Computed values

RbClO₃ [R3m, #160]; BLYP (remark: it relaxed far from the starting structure); highest zone-centre mode frequency (LO/TO splitting included): 916 cm-1
marcasite-type OsAs₂; LAK; formation enthalpy: -0.2 eV per atom
CoSn-type PbRh; revPBE; formation enthalpy: -0.1 eV per atom [measured: formation enthalpy = -33 kJ/mol (high-temperature direct synthesis calorimetry)]
perovskite MnEuO₃; BLYP; volume per atom: 12 Å³/atom [measured: volume = 11.67 Å³/atom (diffraction)]
famatinite-type Cu₃SbSe₄; B3LYP; elastic constant C33: 72.9 GPa; elastic constant C44: 35.5 GPa; elastic constant C66: 36.0 GPa
La2Ti2O7 [P21]; HSE06+D3 (remark: of the electrons alone, at long wavelengths); n: 2.19; double refraction: 0.0885
CoF2 [P42/mnm]; BLYP (remark: in its own antiferromagnetic order); magnetic moment: 0.0 μB per atom
Ga₂EuSe₄ [Fddd, #70]; revPBE+D3; calculated direct gap Eg^dir: 0.13 eV